compound; symmetry; system; method; remark; result; experiment
CrP; P63/mmc; -; MACE-MPA-0 (machine-learned potential); -; formation energy -0.48 eV per atom; CrP (Pnma): formation enthalpy = -124.2 kJ/mol (298.15 K, chemical vapour transport equilibria)
CuTa5; P4/mmm; -; PET-OMAD-S (machine-learned potential); -; volume 16.7 Å³ per atom; -
Ti3Si; Pmmn; -; MS-PBEl; -; volume 15.6 Å³ per atom; -
YSF; C2/m; -; HSE06; -; calculated band gap 3.98 eV; -
RuMnAs2P2; P2/m; 1/1 SL; MS-PBEl; -; magnetic moment 0.17 μB per atom; -
PtCo2Ti; P4/mmm; -; PBEsol; doubtful; spin polarisation near the Fermi level -46.80 %; -
Ga2B2N3Sb; R3m; -; r²SCAN+rVV10; -; volume 11.6 Å³ per atom; -
HgCdSe2; P4/mmm; 3/3 SL; HSE06; -; density of states within about 0.4 eV of the Fermi level 0.279 states/eV per atom; -
GaTiSc; P4/nmm; -; PET-OMat-S (machine-learned potential); -; formation energy -0.43 eV per atom; -
Pb2Co3Ba; P6/mmm; -; HSE06; doubtful: the cell isn't fully relaxed; volume 23.7 Å³ per atom; -
MnP-type PdSi; Pnma; -; r2SCAN; -; "lattice constant a 5.570 Å; lattice constant b 3.462 Å; lattice constant c 6.124 Å; density 7.565 g/cm³; mean distance to the nearest neighbour 2.435 Å; mean distance from Pd to its 10 nearest neighbours 2.666 Å"; a = 5.599, b = 3.381, c = 6.133 Å (diffraction, on the paper's own axes), density = 7.62 g/cm³ (MnP type, X-ray density)
Cu2CaBaAsSb; Pmma; 1/1 SL; r2SCAN; -; volume 24.8 Å³ per atom; -
Co2RuFeSc8; P422; 1/1 SL; r2SCAN; -; "density 4.670 g/cm³; mean distance to the nearest neighbour 2.696 Å; lattice constant a 6.274 Å; lattice constant c 5.731 Å; mean distance from Ru to its 10 nearest neighbours 2.767 Å; mean distance from Fe to its 10 nearest neighbours 2.723 Å"; -
HfSSe; -; 2D form, two monolayers stacked with a 180° twist, selenium above sulfur; rev-vdW-DF2; doubtful; ionization energy 5.88 eV; -
GaCuTa4; I422; -; PBEsol; -; volume 16.1 Å³ per atom; -
SnPt2SrSi; P4/nmm; -; PET-MAD-S 1.6 (machine-learned potential); -; "shear modulus (Hill average) 35.79 GPa; Young's modulus (Hill average) 96.52 GPa; elastic constant C11 159.5 GPa; elastic constant C12 61.36 GPa; elastic constant C13 90.15 GPa; elastic constant C33 156.1 GPa"; -
W2HfN; P4/nmm; -; TPSS; -; density of states within about 0.4 eV of the Fermi level 0.482 states/eV per atom; -
HfTiInAl; P4mm; -; HSE06; -; density of states within about 0.4 eV of the Fermi level 0.549 states/eV per atom; -
CsBrCl2; R-3m; -; PBEsol; -; electron effective mass 0.89 electron masses; -
In2Se2TeS; Cm; 1/1 SL; PET-MAD-S 1.6 (machine-learned potential); -; elastic Debye temperature 169.7 K; -
Cu4RhTi; F-43m; -; HSE06; -; bulk modulus 167 GPa; -
Mn2FeIr2CoAlGa; P-4m2; 2 + 2 superlattice; HISS; -; volume 13.8 Å³ per atom; -
GaKS2; C2; -; r2SCAN; -; mean distance from Ga to its 4 nearest neighbours 2.286 Å; -
NbTaTi2C3; P21/m; 2/2 SL; PET-OMAD-S (machine-learned potential); -; bulk modulus 218 GPa; -
InAlTi2N; P2/c; 2/2 SL; PBEsol; -; volume 15.1 Å³ per atom; -
Ni3CuRhTa; R3m; -; r2SCAN; -; calculated band gap 0.00 eV; -
SnCr6Ge; P-3m1; 2/2 SL; r2SCAN; -; density of states within about 0.4 eV of the Fermi level 0.994 states/eV per atom; -
PdLuLiGe; F-43m; -; HSE06; -; "lattice constant a 6.415 Å; density 9.081 g/cm³; mean distance to the nearest neighbour 2.778 Å; mean distance from Ge to its 8 nearest neighbours 2.778 Å"; -
Mo2Re2TaTi; Imm2; 1/1 SL; PBEsol; -; volume 16.3 Å³ per atom; -
Te2As2S; -; sheet, two layers, parallel, Te over S; rVV10; -; binding energy of the two layers 0.421 J/m²; -
CuPdTe2Se2; P2/m; 1/1 SL; r2SCAN; -; "mean distance from Te to its 3 nearest neighbours 2.689 Å; mean distance from Se to its 3 nearest neighbours 2.558 Å"; -
B2 RuSi; -; -; EV93; -; calculated band gap 0.00 eV; RuSi (P213): band gap = 0.26 eV (electrical transport)